Simulation summary

| crystal | space group | case | theory | V/N [Å3/atom] | lab value |
|---|---|---|---|---|---|
| Hf2ZrGeO8 | I-4 | - | r²SCAN+D3(BJ) | 10.8 | - |
| GeSi2 | Imma | under uniaxial strain of -0.5% in the [010] direction | DFT-LDA | 20.5 | - |
| ordered In0.25Al0.75P0.5Sb0.5 | C2 | - | revPBE0 | 26.0 | - |
| PdGe | P213 | under 10 GPa | DFT-LDA | 14.3 | PdGe (Pnma) at ambient pressure: volume = 15.75 Å³/atom (diffraction) |
| GaP | P-6m2 | - | optB88-vdW | 18.4 | GaP (F-43m): volume = 20.24 Å³/atom (diffraction) |
| BaCa3O4 | Pm-3m | - | SevenNet-0 (machine-learned potential) | 16.7 | - |
| Ag2Te2Se | C2/m | - | PET-MAD-S 1.6 (machine-learned potential) | 26.7 | - |
| Cs2AuH | R-3m | - | PET-MAD-S 1.6 (machine-learned potential) | 39.4 | - |